DFT results

According to PBE, ordered InSb0.25As0.75 (space group P-43m) (remark: doubtful; without LO-TO splitting) has a top optical phonon of 192 cm⁻¹.
At the SevenNet-l3i5 (machine-learned potential) level, VGeAl (space group Fdd2) (remark: without LO-TO splitting) shows a top optical phonon of 350 cm⁻¹.
Experimentally, unstrained TiO2 (anatase, I41/amd) has a highest zone-centre phonon of 639 cm⁻¹ (powder, Raman). According to PBE, anatase titanium dioxide (space group I4_1/amd) (-0.75% uniaxial strain along [001]) (remark: without LO-TO splitting) has a top optical phonon of 598 cm⁻¹.
According to SevenNet-l3i5 (machine-learned potential), Ca2AlTaO6 (calcium aluminum tantalum oxide) (space group P4/mmm) (remark: without LO-TO splitting) has a top optical phonon of 789 cm⁻¹.
According to SevenNet-l3i5 (machine-learned potential), CdSnO3 (space group C2/m) (remark: without LO-TO splitting) has a top optical phonon of 652 cm⁻¹.
At the MACE-MPA-0 (machine-learned potential) level, Ni3CuAl2 intermetallic (space group P-6m2) (remark: without LO-TO splitting) shows a top optical phonon of 368 cm⁻¹.
At the PET-MAD-S 1.6 (machine-learned potential) level, In4Al4P4Sb3As (space group R3m) (+1% biaxial strain in the (0001) plane) (remark: without LO-TO splitting) shows a top optical phonon of 411 cm⁻¹.
At the PBEsol level, BAlN2 (space group P3m1) (remark: without LO-TO splitting) shows a top optical phonon of 1020 cm⁻¹.